{"compound": "Ba2MgSnS5", "space_group": "Cmc21", "method": "r2SCAN+rVV10", "volume [Å³/atom]": 25.9}
{"compound": "NbVCl6", "space_group": "P-31m", "method": "r2SCAN+U+rVV10", "volume [Å³/atom]": 24.5}
{"compound": "NdIr5", "space_group": "P6/mmm", "expt.": "volume 17.72 Å³/atom (diffraction)", "method": "r2SCAN", "volume [Å³/atom]": 17.6}
{"compound": "Pd₂CuAl", "space_group": "I4/mmm", "method": "r2SCAN", "volume [Å³/atom]": 13.6}
{"compound": "Am₂AlH₇", "space_group": "C2/c", "method": "r2SCAN", "volume [Å³/atom]": 10.7}
{"compound": "C₁₂H₁₂CoN₁₀O₂", "space_group": "Aea2", "method": "r2SCAN+rVV10", "volume [Å³/atom]": 9.9}
{"compound": "BaScNi4P4", "space_group": "P4/mmm", "method": "r2SCAN", "volume [Å³/atom]": 15.6}
{"compound": "MgInAl₂", "space_group": "P4mm", "method": "r2SCAN", "volume [Å³/atom]": 19.6}